GGA-PBEsol run on ordered Mg₀.₄Cd₀.₆S₀.₂Te₀.₈ (No. 160) finished: formation energy = -0.6 eV per atom
GGA-PBEsol run on Ba2FeCu3Ga10 (Cm) finished: formation energy = -0.3 eV per atom
r2SCAN+rVV10 run on ordered Ta₀.₅Nb₀.₅N (No. 44) (remark: doubtful: it includes the strain energy of another functional's geometry) finished: formation energy = -1.4 eV per atom
GGA-PBEsol run on Ba2CaAl2P4 (C2/m) finished: formation energy = -1.0 eV per atom
SOGGA run on InPd₂RuMg₃Ge₂ (No. 38) finished: formation energy = -0.4 eV per atom
HSE06 hybrid DFT run on ZnLi₂SiSe₂Te₂ (No. 5) finished: formation energy = -0.8 eV per atom
HSE06 hybrid DFT run on Cu₃Co₃Ti₂ (No. 69) finished: formation energy = 0.1 eV per atom
SevenNet-0 (machine-learned potential) run on ZnNiBa₂ (No. 160) finished: formation energy = -0.2 eV per atom
r2SCAN-L run on Zn₃CuSc₃Si₂ (No. 189) finished: formation energy = -0.6 eV per atom
MACE-MPA-0 (machine-learned potential) run on AgBa₂ (No. 139) finished: formation energy = -0.2 eV per atom
PET-OMat-S (machine-learned potential) run on ordered Hf₁.₅Ti₀.₅IrAl₈ (No. 107) finished: formation energy = -0.5 eV per atom
SevenNet-0 (machine-learned potential) run on Tl5BiSe4 (C2/m) finished: formation energy = -0.4 eV per atom
AM05 run on AlCo₃Hf₂ (No. 194) (remark: doubtful: it includes the strain energy of another functional's geometry) finished: formation energy = -0.5 eV per atom
MACE-MPA-0 (machine-learned potential) run on Zn₅Sc₂Lu₄Si (No. 8) finished: formation energy = -0.4 eV per atom
r2SCAN meta-GGA run on ScTi7As8 (Cm) finished: formation energy = -1.1 eV per atom
r2SCAN meta-GGA run on Au₂SmSi₂ (No. 139) finished: formation energy = -0.6 eV per atom
r2SCAN meta-GGA run on Fe2SN3 (Pm) (remark: doubtful: the cell isn't fully relaxed) finished: formation energy = 0.2 eV per atom
PET-OMAD-S (machine-learned potential) run on SrAsP₂ (No. 2) finished: formation energy = -0.6 eV per atom
HSE06 hybrid DFT run on ordered Hg₀.₄Zn₀.₆Se₀.₂Te₀.₈ (No. 160) finished: formation energy = -0.5 eV per atom
TM run on MAX-phase AlHf₂C (remark: doubtful: it includes the strain energy of another functional's geometry) finished: formation energy = -0.8 eV per atom
SevenNet-0 (machine-learned potential) run on NiCoZr₄ (No. 97) finished: formation energy = -0.3 eV per atom
GAM run on AlNiNO (No. 129) (remark: doubtful: it includes the strain energy of another functional's geometry) finished: formation energy = -0.6 eV per atom
OFR2 run on Ru5Pt4 (I4/mmm) (remark: doubtful: it includes the strain energy of another functional's geometry) finished: formation energy = 0.0 eV per atom
GGA-PBEsol run on BeCdSnSiP4 (I-4) finished: formation energy = -0.2 eV per atom
mBEEF run on Zn₅Sc₄Ca (No. 123) (remark: doubtful: it includes the strain energy of another functional's geometry) finished: formation energy = -0.4 eV per atom
r2SCAN meta-GGA run on AuSn (Pnma) finished: formation energy = -0.1 eV per atom; vs measured: AuSn (P63/mmc): formation enthalpy -30.5 kJ/mol (at 273 K, by metal solution calorimetry)
WC run on Cd₆S₅Te (No. 5) (remark: doubtful: it includes the strain energy of another functional's geometry) finished: formation energy = -0.6 eV per atom
rSCAN run on Tl2InWO3F3 (R3) (remark: doubtful: it includes the strain energy of another functional's geometry) finished: formation energy = -2.0 eV per atom
PET-OMat-S (machine-learned potential) run on NiCo₂La₆ (No. 162) finished: formation energy = -0.1 eV per atom
vdW-DF3-opt1 run on La₃N₂S (No. 164) (remark: doubtful: it includes the strain energy of another functional's geometry) finished: formation energy = -1.8 eV per atom
DFT-LDA run on orthorhombic Bi₂Se₃ (remark: doubtful: it includes the strain energy of another functional's geometry) finished: formation energy = -0.3 eV per atom; vs measured: Bi2Se3 (R-3m): formation enthalpy -140.2 kJ/mol (298 K)
r2SCAN meta-GGA run on AgAs₂ (No. 14) (remark: doubtful: it includes the strain energy of another functional's geometry) finished: formation energy = 0.0 eV per atom